First-principles data

Compound, Space group, System, experiment, Functional, Cell volume per atom [Å^3/atom]
InPO4, Pnma, +2.4% uniaxial strain along [010], unstrained InPO4 (Cmcm): volume 11.75 Å³/atom (diffraction), LDA, 12.3
LaLuO3 (lanthanum lutetium oxide), "R-3c, #167", at a pressure of 8 GPa, -, MACE-MPA-0 (machine-learned potential), 14.0
Na2CoHfO4, C2/m, -, -, PBE, 11.7
In3GaP3Sb, "Pm, #6", -, -, rSCAN, 26.4
monoclinic zirconium dioxide, "P2_1/c, #14", -, volume 11.70 Å³/atom (diffraction), rigid-ion Morse (force field), 11.8
SbTiNbO6, "P-1, #2", -, -, PBEsol, 12.2
CsCl-type osmium monosilicide, -, -, OsSi (P213): volume 13.22 Å³/atom (diffraction), PBE, 12.9
MoHfS4, P-6m2, -, -, r2SCAN+D3(BJ), 19.9
SnSi3O8, C2/m, +1% biaxial strain in the (100) plane, -, WC, 9.0
Au7Zn, P2/m, -0.75% uniaxial strain along [010], -, MACE-MPA-0 (machine-learned potential), 17.7
Sr5Fe2WO10, "I4/mmm, #139", -, -, PBE+U, 14.7
CdHgSTe, "P3m1, #156", -0.5% uniaxial deformation along [0001], -, PBE, 31.3
Fe3Co4Ni5, "P2/m, #10", -, -, MACE-MPA-0 (machine-learned potential), 11.2
EuCu4Ga8, "Fmmm, #69", -, -, PBE+U, 16.4
BaFCl, "F-43m, #216", at a pressure of 2 GPa, BaFCl (P4/nmm) at ambient pressure: volume 23.25 Å³/atom (diffraction), PBE+D3, 26.1
Ru2PtNi, "P3m1, #156", "biaxial ε∥ = -0.5%, (0001) plane", -, PBEsol, 13.1
CsCl-type TaW, -, -, -, MACE-MPA-0 (machine-learned potential), 17.1
NiSi (nickel monosilicide), "P6_3/mmc, #194", NiAs-type input structure, NiSi (Pnma): volume 12.09 Å³/atom (diffraction), PBE, 12.9
Sr2MgWSe6, "I4/m, #87", -, -, PET-OMAD-S (machine-learned potential), 24.6
Mn2ZnTe3, "P-3m1, #164", -0.5% uniaxial deformation along [0001], -, LDA, 20.9
YSc3InN5, "Imm2, #44", at a pressure of 15 GPa, -, PBE, 11.7
Ga5PAs2Sb2, R3m, -, -, PET-OMAD-S (machine-learned potential), 24.4
Si3Sn, "P-4m2, #115", -, -, LDA, 22.8
Al2PAs, "R3m, #160", -, -, GFN1-xTB (tight binding), 21.5